Crystal  Space group  System  Method  Remark  Magnetic moment [μB per atom]  experiment
CrMo2Pt6Zn3  Cmmm, no. 65  -  vdW-DF  not the ground state  0.27  -
PtNi3O6  R3, no. 146  +1% biaxial strain in the (0001) plane  MVS  -  0.00  -
AgMnInTe3  P1, no. 1  +1.5% biaxial strain in the (100) plane  DFT (r2SCAN)  -  0.00  -
GdMnCo4  F-43m, no. 216  -  OFR2  not the ground state  2.75  -
CsK2CeCl6  R3  -  hybrid DFT (HSE06)  -  0.10  -
MoVS2Se2  P3m1  at 1 GPa  optB86b-vdW  -  0.13  -
MnPt8  I4/mmm, no. 139  -  hybrid DFT (HSE06)  -  0.79  -
FeAg2Cu  P4/mmm, no. 123  -  r2SCAN+SOC  -  0.76  -
Li2ReBr2Cl4  P-1, no. 2  -  PBEsol+SOC  not the ground state  0.32  -
Cd2MnI6  P-31m  -  optPBE-vdW  -  0.56  -
anti-ThCr2Si2-type Gd2BiO2  -  -1% biaxial strain in the (001) plane  SCAN+rVV10  -  2.80  -
CoCu5  P2/m, no. 10  -  DFT (LDA)  -  0.20  -
SrCuO6I  P312, no. 149  +0.75% uniaxial strain along [1-100]  r2SCAN+D4  -  0.22  -
MnCo5P  P4/mmm, no. 123  -  hybrid DFT (HSE06)  -  1.73  -
V3Co6Zn2Ga  Immm  -  DFT (r2SCAN)  -  0.34  -
CoPt3  Pm-3m, no. 221  -3% biaxial strain in the (001) plane  DFT-PBEsol  -  0.67  unstrained Co0.25Pt0.75 (Pm-3m): saturation moment per atom 0.7 μB
AlB2-type MnB2  P6/mmm  -0.75% uniaxial strain along [1-100]  hybrid DFT (HSE06)  -  0.00  unstrained MnB2 (AlB2 type, P6/mmm): saturation moment per atom 0.0633 μB
GdCuOSe  P4/nmm, no. 129  +2.25% uniaxial strain along [100], other dimensions held  DFT (r2SCAN)  -  1.75  -
TiAgF6  P-1, no. 2  -  DFT (r2SCAN)  -  0.12  -
InFeBr6  P-1, no. 2  -  DFT (r2SCAN)  -  0.00  -
VSb4  C2/c, no. 15  -  rMS-RPBEl  doubtful: it relaxed to a cell whose proportions differ from the given one's by over 8%  0.56  -
Sc2RuCo3  R-3m, no. 166  -  DFT (r2SCAN)  doubtful: two programs disagree under PBEsol  0.74  -
CoMo3  C2/m, no. 12  -  DFT (r2SCAN)  -  0.54  -
Na2MnSnS4  I-4, no. 82  +1% biaxial strain in the (001) plane  DFT (LDA)  -  0.00  -